monoclinic Tl2Sb2O(PO4)2 (space group C2/c) by r2SCAN → calculated bandgap energy 3.37 eV
monoclinic V2Mo2O11 (space group C2/m) by r2SCAN+U, of the electrons alone, at long wavelengths → optical anisotropy Δn 0.639, refraction index 2.386
hexagonal Be4Sn2O7 (space group P6_3mc), temperature: 300 by Boltzmann equation in PET-MAD, on a structure that the potential relaxed and DFT didn't → coherence (tunnelling) conductivity normalised to total κ_L at 300 K (BTE, MLIP force constants) 5.22 %, proportion of heat-carrying phonon scattering due to 4-phonon interactions at 300 K (Peierls-Boltzmann equation, machine-learning force field) 4.1 %, thermal-conductivity-weighted median phonon mean free path at 300 K from the BTE with a machine-learning interatomic potential 59.5 nm, κ_L along a at 300 K (MLIP, BTE) 7.07 W/m·K, κ_ph,b (300 K, MLIP + BTE) 7.07 W/m·K, κ_L,c(300 K) from MLIP + phonon BTE 7.10 W/m·K
hexagonal BaPb2F6 (space group P-62m) by HSE06 → calculated minimum direct energy gap 4.76 eV, calculated band gap in the presence of spin-orbit coupling 4.12 eV
tetragonal Cu2HgTiS4 (space group P-42m) by HSE06 → calculated bandgap energy 2.12 eV
tetragonal Ag2MgSiTe4 (space group I-4), temperature: 300 by Boltzmann equation in PET-MAD, on a structure that the potential relaxed and DFT didn't → directionally averaged lattice contribution to the thermal conductivity at 300 K (MLFF + BTE) 1.36 W/m·K, κ_ph at 300 K along the most thermally conductive direction, from the BTE using a machine learning potential (MLP) 1.42 W/m·K, lowest directional lattice thermal conductivity at 300 K from the Boltzmann transport equation with a machine-learning interatomic potential 1.33 W/m·K, max-to-min anisotropy ratio of the phonon thermal conductivity at 300 K from BTE calculations with a machine-learned force field 1.07, average isotopically pure lattice thermal conductivity at 300 K (BTE, machine-learning potential) 1.38 W/m·K, average phonon linewidth-to-frequency ratio at 300 K from the Boltzmann transport equation with a machine-learned interatomic potential 2.98 %
Fe8O9 (space group P-1) by r2SCAN+U → G 68 GPa, Young's modulus (Y) 178 GPa
monoclinic Sc6AsSe5 (space group C2/m), (10-1) facet by r2SCAN → surface energy 0.55 J/m^2
orthorhombic CaAg2 (space group Imma) by PBEsol → volume per atom 22.3 Å^3/atom; vs measured: volume 23.05 Å³/atom (diffraction)
cubic tin nitride (Sn3N4) (space group Fd-3m) by a learned potential, at 300 K with vibrations, on a structure that the potential relaxed and DFT didn't → MLIP atomic volume at 300 K with phonon contributions 13.04 Å^3/atom
monoclinic silicon phosphide (SiP) (space group P2/m) by r2SCAN → density ρ 2.39 g/cm³, atomisation energy per atom 4.16 eV atom⁻¹; vs measured: SiP (Cmc21): density 2.4 g/cm³ (powder)
Sc4Zr5 (space group R-3m), (01-18) surface by r2SCAN → workfunction 3.59 eV